DFT results

Ta2Ni3 (space group P4/nmm), V substituting for Ta (10-fold site), 1 in 16
functional: hybrid DFT (HSE06)
DOS near EF (about ±0.4 eV): 0.333 states/eV per atom

ScTiCo₄Ga₆ (space group Amm2)
functional: DFT (r2SCAN)
isotropic shear modulus μ (Hill approximation): 41.64 GPa
isotropic Young's modulus in the Voigt–Reuss–Hill (VRH) scheme: 112.9 GPa
excess enthalpy over a mechanical mixture of Cmcm ScCo₂Ga₃ and Cmcm TiCo₂Ga₃: 10.45 meV per atom
isotropic Poisson ratio (VRH): 0.355
polycrystalline longitudinal elastic wave velocity vl: 5.043 km/s
transverse wave speed cT in a polycrystalline solid: 2.388 km/s

ordered W₀.₃₇₅Mo₀.₆₂₅ (space group Im3̄m), Pb incorporated on the Mo sublattice (next to 8 Mo), 1 of 20 replaced
functional: hybrid DFT (HSE06)
remark: doubtful: it includes the strain energy of another functional's geometry
substitutional energy: 2.27 eV

Rh₆CrReAs₈ (space group Cm)
functional: DFT-PBEsol
net magnetization: 0.08 Bohr magnetons per atom

KMnF₄ (space group P2₁/c), neutral K self-interstitial, 24-atom cell, chemical potentials of the pure elements
functional: DFT-PBEsol
E_f: -0.24 eV

Ba₄O₃ (space group P4̄3m)
functional: DFT (r2SCAN)
a: 6.061 Å

LaAgCu, (110) film, about 8 Å thick (on the ordered crystal's own axes), with Y for the outermost La
functional: HISS
theoretical band gap: 0.00 eV

SiO₂ (space group C2), C incorporated on the Si sublattice (site 1 of 4), 25% C doping
functional: hybrid DFT (HSE06)
theoretical max. energy gap near EF: 7.940 eV
theoretical HOMO-LUMO gap: 7.940 eV
measured: undoped SiO2 (amorphous, fused silica): band gap = 9.0 eV (298 K)

Ba₂Bi (space group I4/mmm), Sn incorporated on the Bi sublattice, 1 of 10 replaced
functional: rev-vdW-DF2
remark: doubtful: it includes the strain energy of another functional's geometry
substitutional energy: 0.64 eV

TiVAl2 (space group P4/mmm), neutral Al vacancy, 36-atom cell, from the pure elements
functional: MACE-MPA-0 (machine-learned potential)
E_f: 2.72 eV

ordered Ta₀.₂Nb₀.₈C (space group R3̄m), neutral Ta on the Nb site (site 1 of 2), simulation box of 40 atoms
functional: r²SCAN+SOC
DOS near EF (about ±0.4 eV): 0.342 states/eV per atom

CuFeSb (space group R3m), (11-20) surface, 6.1 Å film
functional: DFT (r2SCAN)
remark: doubtful: the cells may differ in a second way, such as a distortion that only some of them made, so their differences needn't come from the stated change
surface energy γ: 0.85 J m⁻²

Mg₂TeSO₈ (space group P4̄m2)
functional: hybrid DFT (HSE06)
absorption edge at α = 10 μm⁻¹: 6.359 eV
reflectance at 589 nm: 2.694 %
refractive index at a wavelength of 589 nm: 1.393
optical constant k at λ = 589 nm: 0.000
refractive index at a wavelength of 193 nm: 1.712
optical constant k at λ = 193 nm: 0.206

Y2Fe2In (space group P2/m)
functional: optB86b-vdW
DOS near EF (about ±0.4 eV): 0.955 states/eV per atom

MoPt₅Cu₄ (space group P4/mmm), (110) slab, slab thickness = 7.8 Å
functional: vdW-DF-cx
work function φ: 5.13 eV

orthorhombic antiperovskite Sr₃SiO
functional: hybrid DFT (HSE06)
theoretical max. energy gap near EF: 0.805 eV
theoretical HOMO-LUMO gap: 0.805 eV
measured: band gap = 0.84 eV (powder, diffuse reflectance)

Ti6BP2 (space group P-62m)
functional: hybrid DFT (HSE06)
remark: doubtful: it includes the strain energy of another functional's geometry
formation energy: -1.07 eV atom⁻¹

CdHg₃S₂Te₂ (space group R3m), (112̄0) slab, slab thickness = 8.7 Å
functional: DFT (r2SCAN)
ionisation energy: 5.51 eV

Ca₃Mg₄Sc (space group P4/mmm), (110) slab, slab thickness = 8.0 Å
functional: DFT-PBEsol
DOS near EF (about ±0.2 eV): 1.225 states/eV per atom

SnMoTe4 (space group P-6m2), neutral Sn vacancy, 24-atom cell, from the pure elements
functional: PET-OMAD-S (machine-learned potential)
remark: doubtful: it includes the strain energy of another functional's geometry
E_f: 0.23 eV

HfZr₂PdNiCuAl₃ (space group Pm)
functional: PET-OMat-S (machine-learned potential)
mean atomic volume: 16.8 Å³ per atom

K₂MnI₅Cl (space group I4mm)
functional: DFT (r2SCAN)
mean atomic volume: 37.4 Å³ per atom

Sr₂Bi₂O₂Te₃ (space group C2/m), neutral Te on the Bi site, simulation box of 27 atoms
functional: DFT (r2SCAN)
average outward breathing displacement of the defect's nearest neighbours: -0.126 Å
largest displacement of a host atom: 0.126 Å

SrTa₂O₆ (space group P3̄1m)
functional: DFT-PBEsol
theoretical Eg (direct): 4.399 eV
measured: SrTa2O6 (orthorhombic, Pnma): band gap = 4.4 eV